First-principles data

Compound & Symmetry & System & Method & Remark & Result & experiment \\
\hline
dimanganese diphosphate (Mn2P2O7) & P2_1/c & ε_biax = -0.8% in the (001) plane & LDA & not the ground state & a-axis lattice constant 4.468 angstrom; cell length b 10.03 angstrom; lattice parameter c 5.351 angstrom; density 3.960 g/cm³; mean distance to the closest neighbouring atom 1.626 angstrom; smallest first-neighbour distance of manganese 2.053 angstrom & unstrained Mn2P2O7 (monoclinic, C2/m): density = 3.71 g/cm³ (298 K) \\
iridium (Ir) & - & - & RPBE & - & electronic DOS in a window of about ±0.2 eV centered on the Fermi energy 0.990 states/eV per atom; avg. Fermi velocity v_F 7.414 10⁵ m/s; direction-averaged ω_p 10.29 eV; orientationally averaged ρλ figure of merit 3.765 10⁻¹⁶ Ω m² & Ir (Fm-3m): product of resistivity and mean free path = 3.8 10⁻¹⁶ Ω m² (film, 295 K, by Fuchs' model, Fuchs-Sondheimer fit of resistivity against thickness) \\
LiCuZr4Sb6 & I-42m & - & PBE & - & electronic DOS in a window of about ±0.4 eV centered on the Fermi energy 0.555 states/eV per atom & - \\
Mg6S5Te & P3m1 & - & SevenNet-l3i5 (machine-learned potential) & - & elastic constant C44 16.15 GPa; ν_H 0.340; aggregate compressional wave velocity V_P 5.557 km/s; transverse sound velocity v_t of the polycrystalline aggregate 2.737 km/s; Debye temperature from elastic constants 313.9 K & - \\
Sc2SnTe4 & R-3m & - & rev-vdW-DF2 & doubtful & conduction-band effective mass 1.30 mₑ & - \\
SnS2 & Fd-3m & - & PET-OMat-S (machine-learned potential) & - & volume 24.2 A^3/atom & - \\
CoCa2Si2O7 & P-42_1m & ferromagnetic & PBE & doubtful & calculated energy gap 0.94 eV & - \\
ZrTaWSi6 & P2 & - & PBEsol & - & enthalpy of formation -0.54 eV atom⁻¹ & - \\
ordered In0.25Ga0.5Al0.25Sb & Cm & - & LDA & - & enthalpy of formation -0.09 eV atom⁻¹ & - \\
Na4Mg2SeS3 & Fmm2 & +3% uniaxial strain along [010] & PBEsol & - & a-axis lattice constant 8.761 angstrom; cell length b 9.137 angstrom; lattice parameter c 12.78 angstrom; density 2.050 g/cm³; mean distance to the closest neighbouring atom 2.639 angstrom; smallest first-neighbour distance of magnesium 2.545 angstrom & - \\
AZTS (Ag2ZnSnS4) & I-42m & - & PBEsol & doubtful: the gap is so narrow that the bands may be crossed or inverted & calculated direct gap E_g,dir 0.145 eV & - \\
δ-hafnium(III) nitride & - & at 8 GPa & PBE & - & volume 11.4 A^3/atom & HfN (Fm-3m) at ambient pressure: volume = 11.53 Å³/atom (diffraction) \\